Computed values

1. H2Mg2SiO5 [Imm2], +1% isotropic strain within the (001) plane: SCAN hole effective mass (harmonic mean over directions) 6.431 m₀
2. ThO2 [Fm-3m], +2% biaxial strain in the (001) plane, other dimensions held: r²SCANh+SOC calculated electronic band gap 5.70 eV; vs experiment: unstrained ThO2 (fluorite, Fm-3m): band gap 6.0 eV
3. Cs2SnGeCl6 [Pm]: PBE0@PBE calculated electronic band gap 5.11 eV
4. CoFeMn2 [P4/mmm]: SevenNet-0 (machine-learned potential) (remark: without LO-TO splitting) highest-frequency Γ mode without LO–TO splitting 253 cm^-1
5. NbHfLaKO6 [F-43m]: DFT (PBEsol) ρ 6.816 g/cm3, avg. NN distance r_NN 2.172 Å, cell length a 8.100 Å, average nearest-neighbor distance at the 6-coordinate Nb site 1.990 Å
6. Ti6HfN7 [I4/mmm], -1% isotropic strain within the (001) plane: DFT (PBEsol) volume per atom 9.5 Å³/atom
7. fcc copper: DFT-LDA second-order elastic constant C44 114.3 GPa, Voigt-Reuss-Hill Poisson ratio ν_VRH 0.341, speed of sound (longitudinal, polycrystalline) 5.534 km/s, isotropic aggregate V_S 2.716 km/s, Debye temperature derived from elastic moduli 409.6 K; vs experiment: C44 75.4 GPa (cubic, single crystal, 298 K), Poisson's ratio 0.34 (fcc, 298 K), longitudinal speed of sound 5.01 km/s (298 K, rolled), transverse speed of sound 2.32 km/s (A1 (fcc)), Debye temperature 343 K (compiled low-temperature limit)
8. HfWCSi [R3m]: DFT (PBEsol) density of states within about 0.2 eV of the Fermi energy 0.400 states/eV per atom, Fermi-surface average of v_F 3.898 10⁵ m/s